First-principles data

Compound  Space group  System  Functional  Remark  Result  experimental value
PtPdSi₄  P4/mmm  pressure: 15 GPa  OFR2  -  D(E) averaged from about 0.2 eV below to about 0.2 eV above EF 0.203 states/eV per atom  -
ordered In₀.₅Al₀.₅Ge  P4/mmm  -  r2SCAN meta-GGA  -  crystal density 5.852 g/cc; mean nearest-neighbour distance 2.879 Å; a 3.411 Å; c lattice constant 7.002 Å; mean Ge-site bond distance (CN = 13) 3.105 Å  -
Sr2BeAs2  Cmc21  -  revTPSS  -  D(E) averaged from about 0.2 eV below to about 0.2 eV above EF 0.076 states/eV per atom  -
Ca₃AsBrCl₂  P4/mmm  -  rVV10  -  bulk modulus B0 40 GPa  -
SrBeSbH  P3m1  -  DFT (PBEsol)  -  static dielectric constant κ 14  -
Sc₃SiTe₂  C2/m  -  r2SCAN meta-GGA  -  crystal density 4.837 g/cc; mean nearest-neighbour distance 2.778 Å; Te–neighbour distance averaged over the 6 closest atoms 2.967 Å  -
ZnN  F4̄3m  -  HSE06 hybrid DFT  -  V/N 12 Å^3/atom  -
Nb₄Mn  I4/m  ε_biax = +3% in the (001) plane  DFT (PBEsol)  -  computed bandgap energy 0.0 eV  -
As2SSe2  R-3m  +3% biaxial strain in the (0001) plane, other dimensions held  r²SCAN+D3(BJ)  -  computed direct band gap 0.570 eV  -
ZnPdNiIn  F4̄3m  -  HSE06 hybrid DFT  -  formation energy from the elements -0.4 eV per atom  -
K₂TlPBr₆  R3̄  -  r2SCAN meta-GGA  -  V/N 36 Å^3/atom  -
Sr3La4O9  R32  -  DFT (PBEsol)  -  ΘD (elastic) 307.4 K  -
ordered Sn₀.₅Ge₀.₅S₀.₂₅Se₀.₅Te₀.₂₅  Pmm2  -  MS-B86bl  doubtful: it includes the strain energy of another functional's geometry  formation energy from the elements -0.2 eV per atom  -
ordered Cd₀.₅Zn₀.₅S₀.₅Se₀.₅  P6₃mc  -  PET-MAD-S 1.6 (machine-learned potential)  -  average lattice thermal conductivity at 300 K 9.710 W/m-K; κL perpendicular to c at 300 K 10.76 W/m-K; κL,c(300 K) 7.620 W/m-K; direction-averaged lattice contribution to the thermal conductivity at 300 K with every element isotopically pure 10.13 W/m-K  -
MoCu₃  Pm3̄m  with the lattice vectors of MoZn₃  r2SCAN meta-GGA  -  D(E) averaged from about 0.2 eV below to about 0.2 eV above EF 1.046 states/eV per atom; Fermi velocity averaged over the Fermi surface 2.169 10⁵ m/s; spin polarisation in the vicinity of the Fermi level -71.65 %; largest local magnetic moment (spin contribution) 1.679 μB  -
K2La2SSe3  P3m1  -  HSE06 hybrid DFT  -  average electron effective mass 0.62 m_e  -
fcc Ir  Fm-3m  -0.8% uniaxial strain along [110]  r²SCAN+rVV10  -  D(E) averaged from about 0.2 eV below to about 0.2 eV above EF 0.879 states/eV per atom; Fermi velocity averaged over the Fermi surface 8.120 10⁵ m/s; intraband plasma frequency ωp (isotropic average) 10.81 eV; directionally averaged resistivity–mean free path product 3.716 10⁻¹⁶ Ω m²; strain energy Es 1.830 meV per atom; axial stress under uniaxial loading (tensile positive) -5.157 GPa  Ir (Fm-3m): product of resistivity and mean free path = 3.8 10⁻¹⁶ Ω m² (film, 295 K, by Fuchs' model, Fuchs-Sondheimer fit of resistivity against thickness)
SmOBr  P4/nmm  -  HSE06 hybrid DFT  doubtful: it relaxed to a cell whose proportions differ from the given one's by over 8%  largest local magnetic moment (spin contribution) 4.888 μB  -
Ta₂Pt  I4/mcm  -  r²SCAN+rVV10  -  formation energy from the elements -0.5 eV per atom  -
YSc₂InN  P4/mmm  -  r2SCAN meta-GGA  -  D(E) averaged from about 0.2 eV below to about 0.2 eV above EF 0.473 states/eV per atom; intraband plasma frequency ωp (isotropic average) 2.949 eV; ħω_p,ab 2.940 eV; intraband plasma energy for polarisation parallel to the c axis 2.966 eV; directionally averaged resistivity–mean free path product 20.96 10⁻¹⁶ Ω m²; ρλ figure of merit for basal-plane transport 20.84 10⁻¹⁶ Ω m²  -
europium disilicide  I4/mmm  -  HSE06 hybrid DFT  -  net spin moment 2.3 μ_B/atom  -
MnPt₂Ga  Fm3̄m  -  WC  -  net spin moment 1.0 μ_B/atom  -
Pd₂AuSn₂  P3m1  -  r²SCAN-L  -  V/N 20 Å^3/atom  -
TiSi₂C₃  P3m1  -  PBEsol+DMFT  -  largest lasting magnetic moment of any d shell in the paramagnetic regime 0.000 μB; largest equal-time local magnetic moment of any d shell 1.464 μB  -